crystal	symmetry	system	method	remark	result	measured
Bi2Te3	R-3m	-	PBE+D3(BJ)	-	calculated maximum gap around the Fermi energy 0.261 eV; calculated electronic gap between occupied and empty levels 0.261 eV	band gap = 0.15 eV (tellurobismuthite)
(110) zinc-blende CdSe surface	F-43m	film 8.7 angstroms in thickness	PBE+D4	-	valence band maximum below the vacuum level 5.8 eV	CdSe (phase not stated): ionisation energy = 6.62 eV (single crystal, (110) face, 1x1 surface)
(11-20) PbFCl surface	P63/mmc	film 6.4 angstroms in thickness	DFT-r2SCAN	-	calculated energy band gap 3.8 eV	bulk PbFCl (P4/nmm): band gap = 5.2 eV (single crystal, reflection spectroscopy)
HfWO4	P4/mmm	(101) surface, 11.5 Å film	DFT-PBEsol	-	γ_surf 1.0 J/m2	-
orthorhombic OsB2	-	point defect H_i^0, 24-atom host supercell, B-rich regime	DFT-r2SCAN	-	formation energy E_f 1.9 eV	-
AlGa2ScO6	R3	-	RPBE	doubtful	directionally averaged hole effective mass (harmonic mean) 2.024 m_e	-
Au	I4/mmm	point defect v_Au^0, biaxially strained by +1.6% in the (001) plane, supercell of 27 atoms, pure-element chemical potentials	EAM (force field)	-	formation energy E_f 1.2 eV	Au (Fm-3m): vacancy formation energy = 0.97 eV
AlGa5N6	P31m	point defect C_N (site 1 of 3), 16.7% C substitution	DFT-PBEsol	-	a-axis lattice constant 5.505 Å; c lattice constant 5.222 Å; mean distance between the dopant and its 4 nearest neighbours 1.961 Å; ΔV_atom/V_atom 1.901 %	-
Nb3AsP2	Imm2	(010) surface, 5.1 Å film	AM05	-	workfunction 4.2 eV	-
(110) α-W surface	-	film 6.7 angstroms in thickness	DFT-PBEsol	-	γ_surf 3.7 J/m2	W (bcc, Im-3m): mean surface energy = 2.8 J/m²
GeSb2Se2Te2	-	point defect v_Se^0 (6-fold site) in a sheet, simulation box of 28 atoms	DFT-PBE	-	height difference Δz between the highest and lowest atoms 10.91 Å; mean outward NN displacement Δr around the defect -0.014 Å; maximum change in position of a host atom 0.162 Å	-
Pb2La3Ca3	R-3m	point defect v_La^0, 32 atoms per supercell, pure elements as reference	DFT-r2SCAN	-	formation energy E_f 1.0 eV	-
MoZrS4	Pmmn	2D slab, 1 monolayer	DFT (LDA)	-	workfunction 6.3 eV	-
AlGaO3	Cm	-	DFT-PBE	-	cell volume per atom 10 A^3/atom	-
ScSbSe2Te	R3m	sheet, 1 layer	PBE+D3(BJ)	doubtful	E_vac − E_CBM 3.8 eV	-
AlSb	I-4m2	Sn substituting for Al, under -1.5% of biaxial strain in the (001) plane, 25% Sn	DFT (LDA)	-	a-axis lattice constant 4.269 Å; mean distance between the dopant and its 4 nearest neighbours 2.855 Å; ΔV_atom/V_atom 4.636 %	-